Simulation summary

Crystal, System, lab value, Method, Cell volume per atom [Å^3/atom]
3R graphite (carbon), under uniaxial strain of -1.5% in the [112̄0] direction, unstrained C (R-3m): volume = 8.74 Å³/atom (diffraction), r2SCAN+rVV10, 9